Calculated properties

monoclinic YLuTaNbO$_{8}$ in No. 3 | MACE-MPA-0 (machine-learned potential) | formation energy -3.36 eV/atom
cubic Na$_{2}$Cd$_{3}$Te$_{4}$ in No. 215 | LDA | stiffness matrix element C44 8.75 GPa
orthorhombic HfCrW in No. 74 | GGA-PBE | D$_{calc}$ 13.78 g/cc | average nearest-neighbour interatomic distance 2.728 Å | lattice parameter a 5.144 Å | lattice constant b 5.311 Å | lattice parameter c 7.309 Å | mean bond length between the Cr site and its 6 nearest neighbours 2.590 Å
Re3B in Cmcm, -1.5% uniaxial strain along [100] | GGA-PBEsol | largest B–ligand distance in the first coordination shell 2.229 Å | avg. transverse strain ε$_{T}$ 0.501 %
fcc yttrium trihydride, biaxial ε$_{∥}$ = +2.4%, (001) plane | AM05 | cell volume per atom 8.4 Å^3/atom [observed: unstrained YH3 (P-3c1): volume 9.57 Å³/atom (diffraction)]
Mg2CdZn3O6 in Cm, -2.25% uniaxial strain along [001] | r²SCAN | conduction-band effective mass 0.25 m_0
α-quartz germania | LDA (remark: doubtful) | average nearest-neighbour interatomic distance 1.741 Å | mean bond length between the Ge site and its 4 nearest neighbours 1.745 Å
orthorhombic TiAl$_{2}$ in No. 65, (001) plane strained biaxially by -3.6%, remaining dimensions unchanged | GGA-PBEsol | mean density of states in a window of roughly ±0.2 eV centred on E$_{F}$ 0.399 states/eV per atom | ΔE vs. the undeformed cell 38.42 meV/atom | mean in-plane stress (negative in compression) -11.79 GPa
CoPd2NiGe4 in Pm | MACE-MPA-0 (machine-learned potential) | formation energy -0.36 eV/atom
tetragonal SbTe$_{4}$ in No. 124, biaxial ε$_{∥}$ = +2.4%, (001) plane | GGA-PBEsol | mean in-plane stress (negative in compression) 2.334 GPa
monoclinic MnFePd$_{3}$Ni$_{3}$ in No. 10 | GGA-PBEsol | magnetization M 1.18 μB per atom
TiSiC2 in P3m1, +1.5% biaxial strain in the (0001) plane, other dimensions held | GGA-PBEsol | directionally averaged hole effective mass (harmonic mean) 0.360 m_0 | ΔE vs. the undeformed cell 7.342 meV/atom | mean in-plane stress (negative in compression) 6.721 GPa
rutile niobium dioxide | GGA-PBE | lattice parameter a 4.949 Å | lattice parameter c 2.915 Å | D$_{calc}$ 5.810 g/cc | average nearest-neighbour interatomic distance 2.027 Å [observed: a = 4.84, c = 2.99 Å (rutile type, powder), density 5.9 g/cm³ (rutile type)]
orthorhombic SnWO$_{5}$ in No. 31, biaxial ε$_{∥}$ = -4.5%, (010) plane | r²SCAN (remark: doubtful) | ΔE vs. the undeformed cell 84.21 meV/atom
BaAl2ZrO6 in R32 | SevenNet-0+D3(BJ) (machine-learned potential) (remark: without LO-TO splitting) | highest Γ-point phonon frequency 777 cm⁻¹
cubic Y$_{3}$TlZnP$_{4}$ in No. 215, uniaxial strain ∥ [111]: +1.6% | HSE06@PBE | calculated E$_{g}$^dir 2.433 eV
Zr2CN in R-3m | GGA-PBE | lattice parameter a 3.291 Å | lattice parameter c 16.15 Å | D$_{calc}$ 6.857 g/cc | average nearest-neighbour interatomic distance 2.324 Å
RbMnSe2O6 in P63mc | r²SCAN | largest on-site spin moment 3.950 μ_B
trigonal NbWC in No. 156, uniaxial strain ∥ [11$\bar{2}$0]: -0.5% | GGA-PBE | mean density of states in a window of roughly ±0.2 eV centred on E$_{F}$ 0.360 states/eV per atom | Fermi-surface average of v$_{F}$ 6.331 10⁵ m/s
rhombohedral yttrium orthoaluminate in No. 167, biaxial ε$_{∥}$ = +1.5%, (0001) plane | TASK | calculated band-gap energy 6.36 eV
tetragonal RuPdZnPb in No. 99, biaxial ε$_{∥}$ = +1.6%, (001) plane | GGA-PBEsol | strain along the (001) plane normal -1.621 %
monoclinic KCoHf$_{2}$F$_{11}$ in No. 12 | PBE+U | largest on-site spin moment 2.830 μ_B
trigonal TaCrAlC in No. 164, pressure: 15 GPa | r²SCAN | mean density of states in a window of roughly ±0.2 eV centred on E$_{F}$ 0.337 states/eV per atom
trigonal YInGa$_{2}$O$_{6}$ in No. 164 | GGA-PBEsol | cell volume per atom 11.9 Å^3/atom
monoclinic Tl$_{6}$AsSbO$_{6}$ in No. 8, pressure: 2 GPa | GGA-PBE | cell volume per atom 20.8 Å^3/atom
ZnSnO3 in R3c | GGA-PBE | formation energy -1.52 eV/atom
monoclinic Ti$_{2}$SiGe$_{3}$ in No. 5, uniaxial strain ∥ [001]: -1% | r²SCAN | cell volume per atom 15.3 Å^3/atom
monoclinic GeSi$_{3}$C$_{3}$Sn in No. 5, biaxial ε$_{∥}$ = +1.5%, (001) plane | GGA-PBEsol (remark: doubtful: the gap is so narrow that the bands may be inverted) | conduction-band effective mass 0.23 m_0
KTaO3 in Pm-3m | GGA-PBEsol | formation energy -2.76 eV/atom [observed: formation enthalpy -1408 kJ/mol, or -2.919 eV/atom (perovskite, powder, calorimetry)]
orthorhombic NiCuAl$_{2}$ in No. 44, uniaxial strain ∥ [001]: -0.5% | GGA-PBEsol | cell volume per atom 12.6 Å^3/atom
GeSi7 in R3, +0.8% biaxial strain in the (0001) plane | r²SCAN | ΔE vs. the undeformed cell 1.477 meV/atom | mean in-plane stress (negative in compression) 1.589 GPa
trigonal Au$_{3}$AgIn in No. 156 | LAK | mean density of states in a window of roughly ±0.2 eV centred on E$_{F}$ 0.298 states/eV per atom